## ZrBr4 (P21/c)
r²SCAN+rVV10 results
volume: 31 Å³ per atom

## Ti3Fe3BP2 (P-62m)
r2SCAN results
volume: 12 Å³ per atom

## Sr(SCN)2 (C2/m)
r2SCAN results
volume: 20 Å³ per atom
lab value: Sr(SCN)2 (C2/c): volume 19.12 Å³/atom (diffraction)

## Y2Os2Al (P4/mbm), NSP calculation
r2SCAN results
volume: 20 Å³ per atom

## IrPS (P213)
HSE06 results
volume: 15 Å³ per atom

## CuAsTe (P21/m)
rev-vdW-DF2 results
volume: 24 Å³ per atom

## MgTi3N4 (R-3m)
r2SCAN results
volume: 10 Å³ per atom

## Na2Ti2O4(OH)2·H2O (P2)
r²SCAN+rVV10 results
volume: 9 Å³ per atom

## Ra2TiO4 (C2/m)
r2SCAN results
volume: 19 Å³ per atom

## K2LiAlF6 (P-3m1)
r2SCAN results
volume: 13 Å³ per atom
lab value: K2LiAlF6 (Fm-3m): volume 12.06 Å³/atom (diffraction)

## Li2CaTl (Fm-3m)
r2SCAN results
volume: 22 Å³ per atom

## Ta2BCl2 (P-3m1)
r²SCAN+rVV10 results
volume: 17 Å³ per atom